* Ga2AlAs3 [#156]: PET-MAD-S 1.6 (machine-learned potential) wavenumber of the lowest-lying optical phonon at the Brillouin zone centre (negative if imaginary) 59.32 cm⁻¹
* Ga3Al2As3Bi2 [#160]: r²SCAN (remark: doubtful: it includes the strain energy of another functional's geometry) formation energy -0.22 eV per atom
* SmNi4As12 [Im-3]: GGA-PBE formation energy -0.28 eV per atom
* HfCo3 [#166]: PET-OMat-S (machine-learned potential) elastic stiffness constant C44 45.34 GPa, ν_VRH 0.349, polycrystalline longitudinal sound velocity 4.429 km s⁻¹, transverse elastic wave velocity in the polycrystal 2.134 km s⁻¹, Debye temperature (elastic) 305.5 K
* Cr2Nb2C3 [#139]: DFT-LDA calculated bandgap 0.00 eV
* rock salt SnS [#225], on the lattice of PbS: GGA-PBEsol average nearest-neighbor distance 2.947 angstrom, Sn-site bond length averaged over the 6 nearest neighbours 2.947 angstrom
* ZrMg3 [#221]: PET-OMat-S (machine-learned potential) atomic volume 22.2 Å³/atom
* In3Ga5TeSe7 [Cm], +0.8% biaxial strain in the (100) plane: PBE+D3(BJ) atomic volume 27.3 Å³/atom
* W2TeMoO12 [Pmmm], at 4.5 GPa: GGA-PBEsol lattice parameter a 3.774 angstrom, b 7.540 angstrom, unit-cell parameter c 7.545 angstrom, ρ_calc 6.058 g/cc, average nearest-neighbor distance 1.884 angstrom, d_min(Te–first shell) 1.886 angstrom
* Na2TaNbO6 [#225]: revPBE (remark: doubtful: it includes the strain energy of another functional's geometry) structural energy difference relative to the P4mm form 4.73 meV atom⁻¹
* CdI2-type FeCl2, -3% biaxial strain in the (0001) plane, other dimensions held: rev-vdW-DF2 magnetic moment per atom 1.33 μB per atom; vs measured: unstrained FeCl2 (R-3m): saturation moment per atom = 1.467 μB (single crystal, in a saturating field, 4.2 K, saturation magnetisation above the metamagnetic transition)
* Pr3CoGe2 [#62]: GGA-PBE (remark: 4f levels left out) calculated gap between occupied and unoccupied bands at the sampled k-points (may overestimate the band gap, reported as 0 below 0.1 eV) 0.00 eV
* tetragonal perovskite SrRuO3 [#140], +0.5% biaxial strain in the (110) plane: GGA-PBEsol DOS within ~0.2 eV of EF 0.531 states/eV per atom, spin polarization near EF -19.12 %, maximum site-projected spin moment 1.127 Bohr magnetons, ΔE vs. the undeformed cell 0.540 meV atom⁻¹, average of the two in-plane principal stresses (tension taken as positive) 1.793 GPa; vs measured: unstrained SrRuO3 (perovskite, Pnma): ordered moment = 1.4 μB (for Ru, neutron diffraction)
* CdSeMoO6, two-dimensional (2D) nanosheet: DFT-LDA electron affinity χ 5.45 eV
* CoNiGe2 [Pmn21]: BLYP atomic volume 14.4 Å³/atom
* sarcopside-type Ni3P2O8 [#14]: PBE+U maximum site-projected spin moment 1.823 Bohr magnetons